Ti4In2CN [P-3m1] by anisotropic Eliashberg theory in PBEsol → superconducting transition temperature from anisotropic Eliashberg theory 0.2 K
TlAlS2 [I-4m2] by r2SCAN+rVV10 → density ρ 5.39 g/cm³, energy relative to competing phases 59 meV atom⁻¹, atomisation energy per atom 4.05 eV per atom
Li6ScAl2 [P-3m1] by DFT (r2SCAN) → average volume per atom 17 Å3/atom
NaTlO [Pnma] by DFT (r2SCAN) → mean refractive index change per unit pressure 26.98 10⁻³ per GPa, maximum stress-optic coefficient 19.26 per TPa, largest longitudinal-mode acousto-optic figure of merit 64.34 10⁻¹⁵ s³/kg, maximum n⁷p²/(ρv) for Brillouin scattering 1202.1 10⁻⁹ m² s/kg
PmTaO4 [P2_1/c] by DFT (r2SCAN) → density ρ 8.26 g/cm³, energy relative to competing phases 19 meV atom⁻¹
RePS [P21/c] by DFT (r2SCAN) → density ρ 9.04 g/cm³, atomisation energy per atom 5.08 eV per atom, DOS at E_F 0.091 per eV per atom
B2 SmRh by DFT (r2SCAN) → average volume per atom 21 Å3/atom [measured: volume = 20.82 Å³/atom (diffraction)]
LiLa2SbO6 [R-3] by DFT (r2SCAN) → density ρ 6.60 g/cm³, energy relative to competing phases 12 meV atom⁻¹, atomisation energy per atom 5.76 eV per atom
Ba2BrF2 [P4mm] by optB86b-vdW → density ρ 4.51 g/cm³, DOS at E_F 0.107 per eV per atom
CsPdBr3 [C2/m] by hybrid DFT (HSE06) → calculated energy band gap 2.4 eV
K2TlCl3 [Cmmm] by the Bethe-Salpeter equation (on r2SCAN's bands) → lowest singlet exciton binding energy from the Bethe–Salpeter equation 0.571 eV, splitting between the lowest singlet and the lowest bright exciton 0.000 meV, total oscillator strength per unit volume of the lowest-energy bright exciton 0.61 per nm³, first bright exciton's oscillator strength in its most strongly absorbed polarisation 1.8 per nm³, singlet–triplet exchange splitting of the lowest exciton 219.5 meV
Zn4TeBr6 [F-43m] by DFT (r2SCAN) → density ρ 3.73 g/cm³, energy relative to competing phases 7 meV atom⁻¹, atomisation energy per atom 2.42 eV per atom
Sr3UO6 [P21/c] by DFT (r2SCAN) → average volume per atom 16 Å3/atom [measured: volume = 16.09 Å³/atom (diffraction)]
CaHSeI [Ima2] by r2SCAN+rVV10 → calculated lowest direct bandgap 3.70 eV
Na2Pd(CN)4 [I-4] by hybrid DFT (HSE06) → calculated energy band gap 5.5 eV
Cs3CuGe4 [Pmmn] by hybrid DFT (HSE06) → calculated energy band gap 1.4 eV
rock salt zinc(II) selenide by r2SCAN+rVV10 → formation energy -0.5 eV per atom [measured: ZnSe (F-43m): formation enthalpy = -163 kJ/mol (298 K)]
KAs4O6(N3) [P6/mmm] by r2SCAN+rVV10 → asymmetry parameter of the electric field gradient at the potassium site 0.00, ³⁹K quadrupolar coupling constant 1.62 MHz
Cu2Si3P5 [Imm2], temperature: 1200 by PET-MAD → average linear CTE (300–1200 K, MD with a universal MLIP) 7.1 ppm/K, difference between the highest and lowest axial thermal expansion coefficients over 300–1200 K from molecular dynamics with a universal machine-learning potential 2.3 ppm/K
ThPaPt2 [P21/c] by DFT (r2SCAN) → current spin polarization (I_maj − I_min)/(I_maj + I_min) 0.0 %, minimum plasma frequency over all directions 1.99 eV, largest plasma energy ħω_p along any direction 2.87 eV, electron mean free path–resistivity product λρ_0 18.6 10⁻¹⁶ Ω m², resistivity × electron MFP, best axis 15.6 10⁻¹⁶ Ω m², resistivity × electron MFP, worst axis 29.6 10⁻¹⁶ Ω m²
KCu2TaS4 [Ama2] by DFT (r2SCAN) → Raman shift of the most intense peak 434 cm^-1, absolute Raman efficiency of the dominant line at wavenumbers greater than 50 cm⁻¹ 407.6 10⁻⁹ per cm and steradian, total Raman dS/dΩ (non-LO modes with ω > 50 cm⁻¹) 2346.9 10⁻⁹ per cm and steradian, integrated intensity of the dominant Raman line normalised to the sum over all lines above 50 cm⁻¹ (LO lines excluded) 17 %, maximum phonon frequency ω_max at the Gamma point (no NAC) 434 cm^-1
CuBe2GaSe4 [I-4] by hybrid DFT (HSE06) → calculated lowest direct bandgap 2.49 eV
ThOs [Pm-3m] by DFT (r2SCAN) → net magnetization 0.0 μB per atom
Ga2PHSe [P-3m1] by rev-vdW-DF2 → formation energy -0.3 eV per atom
1T-hafnium disulphide by r2SCAN+rVV10 → average volume per atom 22 Å3/atom
YMnH8 [Fm-3m] by DFT (PBEsol) → average volume per atom 6 Å3/atom
Pb2Sb2O7 [Ima2] by at 0 K, r2SCAN → largest linear electro-optic coefficient at constant strain 2.15 pm/V, clamped n³r along the optimal direction 24.3 pm/V, maximum ratio of clamped n³r to the dielectric constant in the field direction 1.08 pm/V
CaTe2 [Pa-3] by r2SCAN+rVV10 → formation energy -1.2 eV per atom
NiAs-type barium monoxide [P6_3/mmc] by an optimally tuned hybrid (PBE-based) → tuned amount of Fock exchange in the short range 22.6 %, ⟨r²⟩ − ⟨r⟩² of the Wannier function used for tuning 1.78 Å²
Na3Th(PO4)(P2O7) [P-1] by DFT (r2SCAN) → low-frequency dielectric constant 11
AlBr3 (aluminium bromide) [P2_1/c] by r2SCAN+rVV10 → net magnetization 0.0 μB per atom
Hf3N4 (hafnium(IV) nitride) [R-3m] by DFT (r2SCAN) → optical dielectric constant 8.81